Calculated properties

| formula | symmetry | case | functional | remark | result | observed |
|---|---|---|---|---|---|---|
| CsScS2 (11-20) | R3m, rhombohedral | 17.2 Å film | GGA-PBEsol | - | specific surface energy 0.4 J/m2 | - |
| ZrTi3Se8 | P2/m | - | r²SCAN+D3(BJ) | - | theoretical density 5.272 g/cm3; mean nearest-neighbor separation 2.567 Å; unit-cell parameter a 6.062 Å; b-axis lattice constant 7.216 Å; c 6.240 Å; angle between the a and c axes of the conventional cell 90.08 ° | - |
| TiMoC2 | R3m, rhombohedral | point defect Si_C (site 2 of 2), 3.85% Si | GGA-PBEsol | - | N(E) within ~0.4 eV of E_F 0.123 states/eV per atom | - |
| Cu2ZnSnS4 | P-42c, tetragonal | point defect Zn_i×, 32-atom cell, from the pure elements | r²SCAN | - | formation energy 1.5 eV | - |
| AgInS2 | Pmn21 | (100) surface, 6.2 Å film | HSE | - | calculated energy band gap 2.2 eV | bulk AgInS2 (I-42d): band gap 1.87 eV (300 K) |
| Fe2NiB2 | P4/mbm | Li substituting for Ni, 1 in 8 | HSE12s | - | N(E) within ~0.4 eV of E_F 0.220 states/eV per atom; DOS spin polarization near E_F -44.56 %; net spin magnetic moment per cell 46.21 μB; largest local magnetic moment (spin contribution) 2.956 μB | - |
| CdGePAs | Cc | S substituting for P, 1 in 8 | HSE | - | calculated max. energy gap near E_F 0.701 eV; calculated HOMO-LUMO energy gap ΔE_HL 0.000 eV | - |
| Cd6S4SeTe | P3m1, trigonal | point defect V_Cd× (site 4 of 6), 36-atom cell | HSEsol | doubtful: a missing or small moment may come from starting with too little spin, or none | net spin magnetic moment per cell 0.000 μB; largest local magnetic moment (spin contribution) 0.000 μB | - |
| Pt7Ag5 (100) | P2/m, monoclinic | 17.8 Å film | r²SCAN+SOC | - | N(E) within ~0.2 eV of E_F 0.827 states/eV per atom | - |
| Heusler FeCo2Ge | - | point defect Cr_Fe, 1 in 8 | LDA | doubtful: it includes the strain energy of another functional's geometry | substitution energy E_sub 0.1 eV | - |
| Pd2Au3CuSn6 (10-10) | P-3m1, trigonal | 10.9 Å film | GGA-PBEsol | - | specific surface energy 0.9 J/m2 | - |
| Na2BiSbO4 | C2, monoclinic | point defect N_O (3-fold site), 1 in 16 | GGA-PBEsol | - | substitution energy E_sub 4.4 eV | - |
| CaTaPd6 | P4/mmm | - | MACE-MPA-0 (machine-learned potential) | - | mean atomic volume 17 Å^3/atom | - |
| CsK4CuO2Se | P4/mmm, tetragonal | point defect N_O, 1 in 8 | r²SCAN | - | unit-cell parameter a 5.314 Å; c 9.346 Å; ⟨d_NN⟩ at the dopant site 1.728 Å; per-atom volume change ΔV/V_0 0.774 % | - |
| Cu8In | I4/mmm, tetragonal | - | HSE03 | - | N(E) within ~0.2 eV of E_F 0.250 states/eV per atom | - |
| VMnCo2 | Fm-3m, cubic | - | GGA-PBEsol | - | magnetization M 1.4 Bohr magnetons per atom | - |
| Mg3Y3Hg3Tl2In | Imm2, orthorhombic | - | HSE | - | calculated energy band gap 0.0 eV | - |
| LaAl3Ge2 | P63/mmc, hexagonal | point defect V_Ge×, 48-atom cell, from the pure elements | HSE | doubtful: it includes the strain energy of another functional's geometry | formation energy 1.0 eV | - |
| Cs2Ca2PAs | P4mm | - | HSE | - | unit-cell parameter a 5.141 Å; c 8.215 Å | - |
| Co2AlGe2 | P-3m1, trigonal | point defect N_i×, 30-atom cell | BEEF-vdW | doubtful: the average over energy may be far from the value at the Fermi level itself, and can even change the other way | N(E) within ~0.4 eV of E_F 0.372 states/eV per atom | - |
| MgMnAu2 | - | (110)-oriented film, about 9 Å thick, with Cd for the outermost Mg | N12 | - | magnetization M 1.0 Bohr magnetons per atom | - |
| In3Ga2N5 | Imm2 | neutral In-on-Ga antisite, 30-atom cell | r²SCAN | - | average outward relaxation of the first-neighbor shell around the defect 0.162 Å; largest host-atom relaxation distance 0.169 Å | - |
| Ni4Au3In2 | C2/m | - | MACE-MPA-0 (machine-learned potential) | - | Voigt–Reuss–Hill shear modulus 22.82 GPa; modulus of elasticity (Hill average) 64.83 GPa; highest phonon frequency at q = 0 for the cell used in the calculation 176.5 cm^-1; Poisson's ratio ν_H in the Hill approximation 0.420; polycrystalline longitudinal elastic wave velocity v_l 3.607 km/s; transverse wave speed c_T in a polycrystalline solid 1.337 km/s | - |
| BaCaSn (010) | Pnma, orthorhombic | 7.9 Å film | r²SCAN+SOC | - | calculated energy band gap 0.2 eV | - |
| Ta5AlSi2 | Fmmm, orthorhombic | point defect Sn_Al, 1 in 4 | GGA-PBEsol | - | N(E) within ~0.4 eV of E_F 0.301 states/eV per atom | - |
| SrAu2AgGe | Imm2, orthorhombic | - | GGA-PBEsol | - | elastic Debye temperature θ_D 151.4 K | - |
| Zn3S2Te | Imm2 | - | DD-r²SCANH | - | calculated max. energy gap near E_F 2.612 eV; calculated HOMO-LUMO energy gap ΔE_HL 2.612 eV | - |
| CaYPt2 (110) | Fm-3m, cubic | 4.9 Å film | TM | doubtful | N(E) within ~0.2 eV of E_F 0.693 states/eV per atom | - |
| Fe2CoPt | I-4m2 | (100) surface, 7.2 Å film | BEEF-vdW | - | work function φ 4.7 eV | - |
| Mg5Bi (10-10) | P-62m, hexagonal | 14.4 Å film | PET-OMat-S (machine-learned potential) | - | specific surface energy 0.6 J/m2 | - |
| Sn3Si5Ge8 | Pm, monoclinic | point defect Ga_Si (site 3 of 5), 1 in 10 | r²SCAN | - | substitution energy E_sub -0.2 eV | - |
| rock-salt PbSe | Fm-3m | Ni substituting for Pb, 1 in 16 | HSE | - | substitution energy E_sub 0.8 eV | - |